Computed values

In the lab, GeTe (Fm-3m) shows a volume of 27.27 Å³/atom (diffraction).
Task: estimate the r²SCAN result for beta-GeTe.
Answer: volume 26.7 A^3/atom

Task: estimate the GFN1-xTB (tight binding) result for In$_4$SbAs$_3$ (space group No. 215).
Answer: volume 29.7 A^3/atom

Task: estimate the PET-MAD-S 1.6+D3(BJ) (machine-learned potential) result for O1-NiO$_2$ (space group No. 164) (-0.5% isotropic strain within the (0001) plane).
Answer: volume 9.9 A^3/atom

Task: estimate the GFN1-xTB (tight binding) result for TiSi3C4 (space group P3m1).
Answer: volume 11.3 A^3/atom

Q: What does rigid-ion Morse (force field) give for MgCoO$_2$ (space group No. 156) (remark: not the ground state)?
A: The volume is 12.0 A^3/atom.

Q: What does PET-OMat-S (machine-learned potential) give for Hf2W2N5 (space group C2/m) (+4.5% biaxial strain in the (001) plane)?
A: The volume is 12.2 A^3/atom.

Task: estimate the r2SCAN+rVV10 result for WMoS$_2$Te$_2$ (space group No. 187) (pressure: 4 GPa).
Answer: volume 20.1 A^3/atom

Q: What does PET-OMAD-S+D3(BJ) (machine-learned potential) give for Al2TeSe (space group R3m)?
A: The volume is 25.9 A^3/atom.

Task: estimate the PET-OMat-S (machine-learned potential) result for Sr2TiTaO6 (space group P4/mmm).
Answer: volume 13.0 A^3/atom

Task: estimate the MACE-MPA-0 (machine-learned potential) result for PtPd$_3$Si$_4$ (space group No. 38).
Answer: volume 14.2 A^3/atom

Q: What does PET-OMat-S (machine-learned potential) give for Li2VSbO6 (space group P4/m)?
A: The volume is 10.7 A^3/atom.

Q: What does GGA-PBEsol give for Au3AgSn4 (space group Pmma)?
A: The volume is 22.5 A^3/atom.